We ran PBE+D3(BJ) on a (110)-oriented slab of NaI (about 11 Å thick) and found that its computed minimum direct energy gap is 3.190 eV.
When a sheet of β-GaSe [P63/mmc] (3 layers) is calculated with PBE+D3(BJ), the computed minimum direct energy gap is 1.311 eV. As measured, bulk GaSe (P63/mmc) has a smallest direct gap of 1.97 eV (powder, diffuse reflectance).
We ran HSE03 on the (10-10) surface of Pb3S2Se [P-3m1] (14.6 Å film) and found that its computed minimum direct energy gap is 1.111 eV.
We ran HSE06@PBE on the (001) surface of InI [Cmcm] (4.7 Å film) and found that its computed minimum direct energy gap is 2.578 eV.
When the BAlNP(11-20) surface [R3m] (9.5 Å film) is calculated with HSE06@PBE, the computed minimum direct energy gap is 2.154 eV.
We ran rev-vdW-DF2 on GeBi2Se2Te2 [R3m] (remark: doubtful: the gap is so narrow that the bands may be crossed or inverted) and found that its computed minimum direct energy gap is 0.081 eV.
When the AlBN2(11-20) surface [P3m1] (4.3 Å film) is calculated with DFT (PBEsol), the computed minimum direct energy gap is 1.937 eV.
When a freestanding sheet of CdTeMoO6 [P-421m] (2 layers) is calculated with DFT (PBE), the computed minimum direct energy gap is 3.183 eV. As measured, bulk CdTeMoO6 (tetragonal, P-421m) has a band gap of 3.59 eV.
When LiGaS2 [I-42d] is calculated with optB88-vdW, the computed minimum direct energy gap is 2.822 eV. Measurements on LiGaS2 (orthorhombic Pna21) find a band gap of 4.15 eV (single crystal, optical absorption).
We ran DFT (PBEsol) on the zinc-blende AlP(110) surface (7.7 Å film) and found that its computed minimum direct energy gap is 1.730 eV. In experiments on bulk AlP (zincblende, F-43m), the smallest direct gap is 3.62 eV (300 K, excitonic gap, photoluminescence).
When the NbVO5(010) surface [Cm] (9.3 Å film) is calculated with DFT-LDA, the computed minimum direct energy gap is 1.752 eV.
We ran r²SCAN+rVV10 on Sb2Se2Te [R-3m] and found that its computed minimum direct energy gap is 0.296 eV.
When the Hf5Te4(001) surface [I4/m] (3.8 Å film) is calculated with DFT (PBE) (remark: doubtful: the gap is so narrow that the bands may be crossed or inverted), the computed minimum direct energy gap is 0.121 eV.
When the GeSnSSe(11-20) surface [R3m] (4.0 Å film) is calculated with HSE06@PBE, the computed minimum direct energy gap is 1.939 eV.
When the (11-20) surface of Cd2SSe [P3m1] (8.6 Å film) is calculated with HSE06 hybrid DFT, the computed minimum direct energy gap is 2.615 eV.
We ran DFT (PBEsol) on the ordered Si0.5Ge0.25Sn0.25(11-20) surface [P3m1] (6.1 Å film, hydrogen-capped) and found that its computed minimum direct energy gap is 2.045 eV.
We ran HSE03 on Cu2GaAlO4 [P-3m1] and found that its computed minimum direct energy gap is 3.687 eV.
We ran DFT (PBE) on In2GaAlN4 [P3m1] and found that its computed minimum direct energy gap is 0.452 eV.
We ran DFT (PBE) on the (010) face of příbramite (CuSbSe2) [Pnma] (4.0 Å film) and found that its computed minimum direct energy gap is 0.914 eV.
When the PtSeTe(11-20) surface [P3m1] (3.9 Å film) is calculated with DFT (PBEsol), the computed minimum direct energy gap is 0.842 eV.
We ran PBE+D3(BJ) on a (11-20)-oriented slab of ordered Cd0.5Zn0.5S (about 8 Å thick (on the ordered crystal's own axes), with Te for the outermost S) and found that its computed minimum direct energy gap is 2.375 eV.
When the NaZnAs(100) surface [P4/nmm] (4.1 Å film) is calculated with DFT (PBEsol), the computed minimum direct energy gap is 0.492 eV.
We ran PBE+D3(BJ) on the (100) surface of GeSiO4 [Pmn21] (4.2 Å film) and found that its computed minimum direct energy gap is 0.319 eV.
When the rock-salt CaS(001) surface (11.3 Å film) is calculated with HSE06 hybrid DFT, the computed minimum direct energy gap is 3.508 eV. In the lab, bulk CaS (NaCl type, Fm-3m) shows a smallest direct gap of 5.34 eV (single crystal, 2 K, direct gap at X point).
We ran DFT (PBE) on InGaS3 [R3c] and found that its computed minimum direct energy gap is 0.600 eV. When InGaS3 (P61) is measured, the band gap is 2.73 eV (imaging spectroscopic ellipsometry).
When the (110) surface of ScInN2 [P4/mmm] (11.4 Å film) is calculated with PBE0, the computed minimum direct energy gap is 2.301 eV.
When the (100) surface of In2AlP2Sb [Imm2] (10.5 Å film) is calculated with r2SCAN meta-GGA, the computed minimum direct energy gap is 1.318 eV.
When Ce2ZrO6 [P-3m1] is calculated with HSE06 hybrid DFT, the computed minimum direct energy gap is 3.314 eV.
When the BiSeCl(001) surface [Pnma] (15.0 Å film) is calculated with HSE06@PBE, the computed minimum direct energy gap is 2.442 eV.
We ran LAK on the (11-20) surface of In2NP [P3m1] (7.8 Å film) and found that its computed minimum direct energy gap is 0.968 eV.
We ran PBE0@PBE on the ZrO2(100) surface [P42/nmc] (7.2 Å film) and found that its computed minimum direct energy gap is 6.205 eV. As measured, ZrO2 (tetragonal, P42/nmc) has a smallest direct gap of 5.87 eV (film, nanostructure, 5 nm layers in Al2O3 nanolaminate, Al2O3 absorption subtracted, optical transmission and reflection).
We ran DFT (PBEsol) on the ordered Hf0.75Ti0.25O2(010) surface [Immm] (10.0 Å film) and found that its computed minimum direct energy gap is 2.304 eV.